Simulation summary

- Ba3In2O6 (No. 139), under uniaxial strain of +2% in the [110] direction: MACE-MPA-0 (machine-learned potential) atomic volume 18.3 A^3/atom [experimental value: unstrained Ba3In2O6 (I4/mmm): volume = 17.33 Å³/atom (diffraction)]